Co4Ta2O9 (P-3c1): calculated and measured properties

### Lattice constant c
| source | value | notes |
|---|---|---|
| PBE+U | 14.26 Å | calculated |
| expt. | 14.174 Å | Nb2Mn4O9 type |
| expt. | 14.149 Å | powder, 295 K, X-ray diffraction |